Calculated properties

With DFT-PBE, we obtain for La2AgZnSb4 (P-4m2) (-3% biaxial strain in the (001) plane) a volume of 26.0 Å³ per atom.
With PBE+U, we obtain for LiGd4CuO7 (C2/m, monoclinic) a volume of 13.9 Å³ per atom.
With MACE-MPA-0 (machine-learned potential), we obtain for HgMg4S3Se2 (R3m) a volume of 25.6 Å³ per atom.
With PBE+D3(BJ), we obtain for GeSnS3Se (P3m1, trigonal) a volume of 21.6 Å³ per atom.
As measured, CuInSe2 (I-42d) has a volume of 24.30 Å³/atom (293 K, diffraction). Calculations on alpha-copper indium diselenide with PBE+D3 yield a volume of 24.7 Å³ per atom.
With MACE-MPA-0 (machine-learned potential), we obtain for InGaAl2Se6 (Pm) a volume of 27.7 Å³ per atom.
Calculations on TiNbAl6 (Cmmm, orthorhombic) (-1% strain applied along the [100] axis) with DFT-PBE yield a volume of 15.9 Å³ per atom.
With rev-vdW-DF2, we obtain for CdSn2MgO4 (P4mm) a volume of 17.1 Å³ per atom.
With PET-OMAD-S (machine-learned potential), we obtain for C15b Laves phase MgCu4Sn a volume of 14.1 Å³ per atom.
Calculations on Ni3Ag3Sn2 (Pmm2) with PET-OMat-S (machine-learned potential) yield a volume of 16.1 Å³ per atom.
Calculations on NiCuAl (F-43m, cubic) with EAM (force field) yield a volume of 15.6 Å³ per atom.
With MACE-MPA-0+D3(BJ) (machine-learned potential), we obtain for MgZrO3 (P4mm) a volume of 14.6 Å³ per atom.
With DFT-PBE, we obtain for cubic strontium molybdate(IV) (Pm-3m, cubic) a volume of 12.8 Å³ per atom.
With PBE+D3(BJ), we obtain for Mo4S3Se5 (Pm, monoclinic) (-1% strain applied along the [100] axis) a volume of 18.8 Å³ per atom.
With MACE-MPA-0 (machine-learned potential), we obtain for CrZr2N3 (I4/mmm) a volume of 11.4 Å³ per atom.
With DFT-PBEsol, we obtain for TaNb3C4 (Pmm2, orthorhombic) a volume of 11.3 Å³ per atom.